DFT results

monoclinic NbHfVO$_{6}$ in Cm (same cell size and shape as VTiNbO$_{6}$) was studied in DFT (PBE), where its average DOS within approximately ±0.2 eV of the Fermi level equals 0.433 states/eV per atom, its spin polarisation of the electronic states near the Fermi level equals 89.62 % and its maximum site-projected spin moment equals 1.647 μ_B.

GeNi<sub>4</sub>Si<sub>3</sub> in P2<sub>1</sub> (-4.5% (001) biaxial strain) was studied in GFN1-xTB (tight binding) (remark: doubtful: it relaxed to a cell whose proportions differ from the given one's by over 8%), where its V/N equals 13.5 A^3/atom.

Within SevenNet-l3i5 (machine-learned potential), Au4GaPb in R3 (at 3 GPa) is found to have a V/N of 20.1 A^3/atom.

Within DFT (PBE), Cs<sub>2</sub>FI in R-3m (at 6 gigapascals) is found to have a V/N of 32.3 A^3/atom.

H<sub>4</sub>Na<sub>2</sub>NiO<sub>10</sub>Se<sub>2</sub> in P-1 (-2% (100) biaxial strain) was studied in DFT (PBE), where its magnetic moment equals 0.11 μB/atom.

SSe<sub>7</sub>W<sub>4</sub> in Pm (-1% (001) biaxial strain) was studied in PBE+D3(BJ), where its longest W bond length in the first coordination shell equals 2.537 angstrom and its strain perpendicular to the (001) plane equals 0.393 %.

TlSe-type GaInSe<sub>2</sub> in I4/mcm was studied in DFT (r2SCAN), where its E<sub>f</sub> equals -0.59 eV atom⁻¹.

Within LAK, a sheet of CdZnF4 (+2.4% uniaxial strain along a shortest lattice vector) is found to have a conduction band minimum below the vacuum level of 4.48 eV.

Within DFT (PBE), Mn<sub>3</sub>NSn in R-3m (at 4 gigapascals) is found to have a magnetic moment of 0.00 μB/atom. In the lab, Mn3NSn (perovskite, Pm-3m) at ambient pressure shows a saturation moment per atom of 0.396 μB (ferromagnetic, per Mn atom).

Within SevenNet-0 (machine-learned potential), LaScHf2O7 in C2/c (C2 order with 33% unlike pairs) is found to have an E<sub>f</sub> of -3.47 eV atom⁻¹.

Within DFT (PBEsol), C<sub>2</sub>HgPbTi<sub>4</sub> in P-6m2 (-0.5% (11-20) biaxial strain) is found to have an average DOS within approximately ±0.2 eV of the Fermi level of 0.406 states/eV per atom, a strain-induced change in total energy of 0.689 meV atom⁻¹ and a mean in-plane stress σ<sub>∥</sub> (positive = tensile) of -1.511 GPa.

Within WC, Ga5AlP4As2 in P3m1 (+0.8% uniaxial strain along [11-20]) is found to have a direction-averaged hole mass m<sub>h</sub> (harmonic mean) of 0.163 m₀.

GeS<sub>8</sub>Si<sub>2</sub>Zr in I-4 was studied in DFT (PBEsol), where its mass per unit volume equals 3.594 g cm⁻³, its mean distance to the closest neighbouring atom equals 2.222 angstrom, its a equals 5.708 angstrom, its unit-cell edge length c equals 13.52 angstrom and its average distance from the S site to the atoms in its nearest-neighbour shell equals 2.160 angstrom.

zincblende CdSe was studied in DFT (PBEsol), where its mass per unit volume equals 5.640 g cm⁻³, its mean distance to the closest neighbouring atom equals 2.635 angstrom, its a equals 6.086 angstrom and its average nearest-neighbor distance at the 4-coordinate Se site equals 2.635 angstrom. As measured, it has a density of 5.74 g/cm³ (zincblende, 300 K) and a = 6.05 Å (β (cubic)).

Within HSEsol, SiSn in Imm2 (ε<sub>biax</sub> = +2.4% in the (001) plane, all other strains zero) is found to have a calculated minimum direct band gap of 0.193 eV.

Al<sub>2</sub>As<sub>5</sub>In<sub>3</sub> in Cm was studied in DFT (PBEsol), where its E<sub>f</sub> equals -0.28 eV atom⁻¹.

Within PBE+U, Gd<sub>14</sub>P<sub>12</sub>Pb<sub>3</sub> in R3 is found to have a maximum site-projected spin moment of 7.080 μ_B.

orthorhombic ZnGeN2 in Pna21 was studied in revPBE, where its direction-averaged hole mass m<sub>h</sub> (harmonic mean) equals 0.484 m₀.

Within PET-MAD-S 1.6 (machine-learned potential), AlGa<sub>3</sub>Sb<sub>4</sub> in P-4m2 is found to have a compression modulus of 49 GPa.

cubic double perovskite Ba<sub>2</sub>BiO<sub>6</sub>Sb was studied in PBEsol+D3 (remark: doubtful), where its direction-averaged hole mass m<sub>h</sub> (harmonic mean) equals 0.700 m₀.

Within HSE06@PBE, WMoS4 in P-6m2 (at 6 GPa) is found to have a calculated E<sub>gap</sub> of 0.94 eV. When WMoS4 (alloy, P63/mmc) at ambient pressure is measured, the band gap is 1.4 eV (photoluminescence at ambient conditions).

Within PBE+D3(BJ), AlBP<sub>2</sub> in P-6m2 is found to have a V/N of 19.3 A^3/atom.

A sheet of NbSSe (+3% biaxial strain in its plane) was studied in GFN1-xTB (tight binding), where its average DOS within approximately ±0.2 eV of the Fermi level equals 1.578 states/eV per atom, its strain-induced change in total energy equals 12.62 meV atom⁻¹ and its mean normal membrane stress (tension positive) equals 1.957 N/m.

ZrPt2Se6 in P-3m1 was studied in DFT (PBEsol) (remark: doubtful: it includes the strain energy of another functional's geometry), where its E<sub>f</sub> equals -0.72 eV atom⁻¹.